DFT results

Crystal	Symmetry	Case	Theory	Remark	Result	experiment
monoclinic In4AlPAs4	Cm	-2% biaxial strain in the (010) plane	PBEsol	-	E_strain 7.910 meV atom⁻¹; mean in-plane stress σ∥ (positive = tensile) -2.394 GPa	-
Ag5CuSn6	P-3m1	-1% biaxial strain in the (0001) plane	PBE+D3(BJ)	-	volume 21.7 Å³/atom	-
Heusler MnNi2Al	-	-	WC	-	N(E) within ~0.2 eV of EF 0.675 states/eV per atom; avg. Fermi velocity vF 4.199 10⁵ m/s; spin polarization ratio near the Fermi energy -33.34 %; maximum site-projected spin moment 3.188 Bohr magnetons	-
rhombohedral CdMg4S5	R3m	-	PBEsol	-	conduction-band effective mass 0.24 m0	-
rhombohedral ScIn2AlO6	R3	-	PBE	-	lattice constant a 5.342 angstrom; c 14.18 angstrom; crystal density 5.651 g/cm3; ⟨dNN⟩ 2.008 angstrom	-
Cu3In	P-3m1	at 4 GPa	PW91	doubtful	N(E) within ~0.2 eV of EF 0.297 states/eV per atom	-
cubic Pb2CaWO6	Fm-3m	-	HSE06@PBE	-	computed lowest direct band-gap energy E_dir 4.064 eV	-
orthorhombic SnSi11	C222	-0.75% biaxial strain in the (001) plane	PET-MAD-S 1.6 (machine-learned potential)	-	volume 16.3 Å³/atom	-
hexagonal Ge2Sb2Te5	-	-1% uniaxial strain along [11-20]	HSE06@PBE	-	computed lowest direct band-gap energy E_dir 0.441 eV	unstrained Ge2Sb2Te5 (hexagonal, P-3m1): optical gap 0.5 eV
tetragonal NaLiCu2Se2	P4mm	-	PBEsol	doubtful	longest Li bond length in the first coordination shell 3.229 angstrom	-
orthorhombic CoCu	Pmmn	on the lattice of PtCu	RPBE	doubtful	avg. Fermi velocity vF 2.768 10⁵ m/s	-
Zn2SeTe	P3m1	+4.5% shear strain between [11-20] and [1-100]	Stillinger-Weber (force field)	-	lowest Γ-point phonon frequency excluding acoustic modes (imaginary reported as negative) 75.06 cm^-1	-
cubic Sr2FeCuO6	Fm-3m	-	PET-OMat-S (machine-learned potential)	-	volume 11.8 Å³/atom	-
Sr2BiNbO6	Amm2	-	HSE06@PBE	-	computed lowest direct band-gap energy E_dir 4.732 eV	-
epsilon-FeSi	P213	at 4 GPa	GW (G0W0 from PBE)	doubtful: the step to a band edge, which was taken from another method's bands, may not hold here	computed energy gap 0.20 eV	FeSi (cubic B20, P213) at ambient pressure: band gap 0.07 eV (single crystal, 10 K, infrared reflectivity with Kramers-Kronig analysis)
Hf2GeSiO8	P-4m2	at 1.5 GPa	MACE-MPA-0 (machine-learned potential)	-	volume 10.5 Å³/atom	-
monoclinic Fe3NiB4	Pm	-	SevenNet-0 (machine-learned potential)	-	incompressibility 252 GPa	-
rhombohedral BiFeO3	R3c	-	HSEsol	-	magnetization M 0.00 μ_B/atom	BiFeO3 (perovskite): saturation moment per atom 0.01 μB (in a saturating field, 5 K, weak ferromagnetism of canted antiferromagnet, epitaxial film, SQUID magnetometry)
CaZn2P2	P-3m1	+1.5% biaxial strain in the (11-20) plane	HSE06@PBE	-	computed energy gap 1.48 eV	-
rhombohedral MgZnO2	R3m	at 2 GPa	PET-MAD-S 1.6+D3(BJ) (machine-learned potential)	-	volume 11.5 Å³/atom	-
rhombohedral In3GaO6	R3	-	LDA	-	conduction-band effective mass 0.14 m0	-
trigonal Mg2Zn4S3Te3	P3m1	-	LDA	-	hole effective mass mh* harmonically averaged over directions 0.294 m0	-
rhombohedral ZrTi2Nb2N5	R3m	-2.4% uniaxial strain along [0001]	r2SCAN	-	lattice constant a 3.115 angstrom; c 37.30 angstrom; crystal density 7.038 g/cm3; ⟨dNN⟩ 2.174 angstrom; shortest Zr–neighbor distance in the first coordination shell 2.245 angstrom; longest Zr bond length in the first coordination shell 2.246 angstrom	-
rock-salt SnTe	-	-	rSCAN	-	computed energy gap 0.00 eV	band gap 0.18 eV (NaCl type, at L)
rhombohedral Na2Br3	R-3c	-	PBE+D4	-	N(E) within ~0.2 eV of EF 0.832 states/eV per atom	-
trigonal MgBeO2	P3m1	-	LDA	-	lowest Γ-point phonon frequency excluding acoustic modes (imaginary reported as negative) 224.3 cm^-1	-
orthorhombic KLiAu2S2	Amm2	-	r2SCAN+D3(BJ)-ATM	-	hole effective mass mh* harmonically averaged over directions 0.939 m0	-
Y2GaInN4	R3m	-	MACE-MPA-0+D3(BJ) (machine-learned potential)	-	heat of formation -0.87 eV per atom	-
CuAu-ordered GaAlN2	P-4m2	-3% uniaxial strain along [001]	PBEsol	-	εs 9.3	-
Pd2GaSb	Pmn21	-	PET-MAD-S 1.6 (machine-learned potential)	-	G_VRH 37.42 GPa; Young's modulus (Voigt–Reuss–Hill average) 100.5 GPa	-
lacunar spinel V4AlS8	F-43m	+3.38% shear strain between [001] and [110]	PBE	-	N(E) within ~0.4 eV of EF 0.407 states/eV per atom; spin polarization ratio near the Fermi energy -27.64 %; maximum site-projected spin moment 1.258 Bohr magnetons; E_strain 3.298 meV atom⁻¹; shear stress component 1.759 GPa	-
tetragonal Ba2SnTiO6	P4/mmm	+1% biaxial strain in the (110) plane, other dimensions held	PBE	-	E_strain 2.743 meV atom⁻¹; mean in-plane stress σ∥ (positive = tensile) 3.412 GPa	-